SrLuCuS3 [Cmcm] | AM05 | V/N: 20.5 Å^3/atom [observed: volume = 21.15 Å³/atom (298 K, diffraction)]
NbOBrI, sheet, +1.5% biaxial strain in its plane | GGA-PBE | E_vac − E_CBM: 4.27 eV
orthorhombic BiYO3 [Pmm2] | PBE+D3(BJ) | V/N: 16.6 Å^3/atom
monoclinic TiIr3O8 [C2/m], uniaxial strain ∥ [010]: +2.4% | PBEsol+U | N(E) within ~0.4 eV of EF: 0.423 states/eV per atom
monoclinic WMo3S3Te5 [Cm], shear strain of +3.6% between the [010] and [001] directions | optB88-vdW | calculated VBM–CBM gap: 0.48 eV
BSbO4 [I41/amd] | r²SCAN+D3(BJ) | harmonic mean of the directional hole effective masses: 1.754 m_e
monoclinic BST50 [Cm], +0.8% equibiaxial strain in (010) | GGA-PBEsol (remark: doubtful) | harmonic mean of the directional hole effective masses: 1.270 m_e
zincblende boron antimonide | r2SCAN meta-GGA | low-frequency dielectric constant: 11.4
GeSSe, sheet, +3% biaxial strain in its plane | PBE+D3(BJ) | strain-induced change in total energy: 19.38 meV per atom | average in-plane stress σ2D (+ tensile, − compressive): 2.741 N/m
rhombohedral ordered Ga0.5Al1.5O3 [R3], -0.75% equibiaxial strain in (0001) | DFT-LDA | strain-induced change in total energy: 1.710 meV per atom | mean in-plane stress (negative in compression): -4.367 GPa
Pt3Ni3Sn2 [P-4m2], -0.8% uniaxial strain along [110] | GGA-PBEsol (remark: doubtful) | N(E) within ~0.2 eV of EF: 0.392 states/eV per atom
BaAlSiH [P3m1], +1% biaxial strain in the (10-10) plane | GGA-PBEsol (remark: without LO-TO splitting) | highest-frequency Γ mode without LO–TO splitting: 1227 1/cm
diamond cubic tin, uniaxial strain ∥ [001]: +1.6% | PET-OMAD-S (machine-learned potential) | V/N: 35.0 Å^3/atom [observed: unstrained Sn (Fd-3m): volume = 34.19 Å³/atom (diffraction)]
NaSnP [P63mc] | GGA-PBE | incompressibility: 30 GPa
hexagonal NbWSe4 [P-6m2] | optB88-vdW | V/N: 22.3 Å^3/atom
orthorhombic CoRu2Si6 [Immm] | GGA-PBE | wavenumber of the lowest-lying optical phonon at the Brillouin zone centre (negative if imaginary): 153.9 1/cm
In5GaN6 [R3] | GGA-PBEsol | V/N: 14.7 Å^3/atom
hexagonal Na2Pt [P63/mmc], +0.5% equibiaxial strain in (10-10) | HSE06 hybrid DFT (remark: doubtful: the step to a band edge, which was taken from another method's bands, may not hold here) | calculated VBM–CBM gap: 0.00 eV
tetragonal BeTeO4 [I-4], shear strain of +5.4% between the [100] and [001] directions | GW (G₀W₀@PBE) | calculated VBM–CBM gap: 5.56 eV
GaHF [F-43m], at 12 GPa | MACE-MPA-0 (machine-learned potential) (remark: without LO-TO splitting) | highest-frequency Γ mode without LO–TO splitting: 543 1/cm
tetragonal iron(II) fluoride [P42/mnm], uniaxial strain ∥ [110]: +1% | GGA-PBEsol (remark: not the ground state) | N(E) within ~0.2 eV of EF: 0.503 states/eV per atom | spin polarization near EF: -100 % | maximum site-projected spin moment: 3.668 μB | strain-induced change in total energy: 0.466 meV per atom | uniaxial stress σ (positive in tension): 1.823 GPa [observed: unstrained FeF2 (rutile, P42/mnm): ordered moment = 4.05 μB (powder, for Fe, neutron diffraction)]
hexagonal Y2MnCoO6 [P-6m2] | r2SCAN meta-GGA (remark: not the ground state) | N(E) within ~0.2 eV of EF: 0.368 states/eV per atom | spin polarization near EF: -86.21 % | maximum site-projected spin moment: 3.170 μB
tetragonal BiRuO3 [P4mm] | MACE-MPA-0 (machine-learned potential) (remark: doubtful: it includes the strain energy of another functional's geometry) | ΔHf: -0.97 eV/atom
cubic NaAg3I4 [P-43m], -0.75% equibiaxial strain in (001) | GGA-PBEsol | electron effective mass: 0.21 m_e
cubic BaPbZrSnO6 [F-43m] | GGA-PBE | V/N: 14.5 Å^3/atom
SiGe [R-3m], +2% uniaxial strain along [11-20] | GFN1-xTB (tight binding) | V/N: 23.2 Å^3/atom
NbBGe2 [P3m1], on the lattice of VBGe2 | r2SCAN meta-GGA | N(E) within ~0.2 eV of EF: 0.052 states/eV per atom
CSi7 [Amm2] | PET-OMat-S (machine-learned potential) | V/N: 17.6 Å^3/atom
Bi2TiAlO6 [R3] | GGA-PBEsol | N(E) within ~0.2 eV of EF: 0.359 states/eV per atom
rhombohedral Be3MnAu3Cd [R3] | r2SCAN meta-GGA | N(E) within ~0.4 eV of EF: 0.257 states/eV per atom | maximum site-projected spin moment: 3.936 μB
21R-silicon carbide [R3m] | GGA-PBE | Debye characteristic temperature from elastic data: 1144 K [observed: SiC (3C, F-43m): Debye temperature = 1200 K]
tetragonal ordered Zr0.5Ti0.5C [P4/mmm] | GGA-PBEsol | N(E) within ~0.2 eV of EF: 0.158 states/eV per atom | mean Fermi speed: 4.990 10⁵ m/s | total-energy difference E − E_C2/m: 22.11 meV per atom